rSCAN gives 4H-ZnS in P63mc (-0.8% biaxial strain in the (0001) plane) a computed E_gap of 2.82 eV. In the lab, unstrained ZnS (4H, P63mc) shows a band gap of 3.85 eV.
DFT (PBE) gives PdNi3GeSi in Pmma, no. 51 (pressure: 1.5 GPa) a computed E_gap of 0.00 eV.
DFT (PBE) gives gadolinium aluminate (GdAlO3) in R-3c, no. 167 (uniaxial [1-100] strain of +1%) (remark: doubtful: the cells may differ in a second way, such as a distortion that only some of them made, so their differences needn't come from the stated change) a computed E_gap of 2.98 eV. Experimentally, unstrained GdAlO3 (Pnma) has an optical gap of 7.08 eV (host exciton energy).
HSE06@PBE gives InGa2N3 in Cm, no. 8 (uniaxial [010] strain of -1%) a computed E_gap of 1.73 eV.
GW (G₀W₀@LDA) predicts that ideal β-cristobalite germanium dioxide has a computed E_gap of 6.27 eV. Experiment gives GeO2 (amorphous) an optical gap of 5.63 eV.
HSE06@PBE predicts that InGa2AlO6 in Cm has a computed E_gap of 4.08 eV.
hybrid DFT (HSE06) predicts that ordered PbSe0.5Te0.5 in R3m, no. 160 has a computed E_gap of 0.90 eV. In the lab, PbSe0.5Te0.5 (alloy, Fm-3m) shows a band gap of 0.3 eV (300 K, optical gap).
PBE0@PBE predicts that a 2D slab of ordered Sb2Se0.5Te2.5 (ε_biax = +0.5% in plane) has a computed E_gap of 1.44 eV.